DFT results

r2SCAN run on SnSe (space group Pm-3m) finished: heat of formation = -0.11 eV per atom [experiment: SnSe (Pnma): formation enthalpy = -86.4 kJ/mol]
HSEsol run on HfPtSe₄ (space group C2/m, No. 12), ε_biax = -1% in the (100) plane finished: computed energy gap = 0.43 eV
SevenNet-0 (machine-learned potential) run on chromium niobate (CrNbO₄) (space group Cmcm, No. 63) finished: lowest q = 0 optical phonon frequency ν_opt (minus sign if imaginary) = 111.5 1/cm
r2SCAN run on D022 NbPd₃ finished: density of states within about 0.2 eV of the Fermi energy = 0.451 states/eV per atom, mean carrier speed at the Fermi energy = 4.759 10⁵ m/s
PET-OMAD-S (machine-learned potential) run on Sc2BAlN4 (space group P4/mmm) finished: atomic volume = 9.6 A^3/atom
PBEsol run on GeSi3 (space group P2/m) (remark: without LO-TO splitting) finished: top zone-centre optical mode = 494 1/cm [experiment: Si0.75Ge0.25 (diamond-type random alloy, Fd-3m): highest zone-centre phonon = 502 cm⁻¹ (film, 300 K, Raman scattering)]
PBEsol run on chalcopyrite zinc germanium arsenide finished: G_VRH = 39.95 GPa, aggregate Young's modulus Y (VRH) = 100.3 GPa, elastic stiffness constant C11 = 104.8 GPa, elastic stiffness constant C12 = 50.22 GPa, elastic stiffness constant C13 = 50.41 GPa
r²SCAN+rVV10 run on niobium pentoxide (Nb₂O₅) (space group Pbam, No. 55) finished: computed energy gap = 3.01 eV [experiment: Nb2O5 (amorphous): band gap = 3.4 eV]
PBE run on WPt (space group Pmma) finished: atomic volume = 15.5 A^3/atom
LDA run on B2NAs (space group P-6m2) finished: atomic volume = 12.9 A^3/atom
PBE run on ZrAlCSi (space group R3m, No. 160) finished: density of states within about 0.2 eV of the Fermi energy = 0.415 states/eV per atom, mean carrier speed at the Fermi energy = 4.603 10⁵ m/s
RPBE run on InGaN2 (space group R3m), +2.25% biaxial strain in the (0001) plane (remark: doubtful: it includes the strain energy of another functional's geometry) finished: ΔE vs. the undeformed cell = -9.287 meV atom⁻¹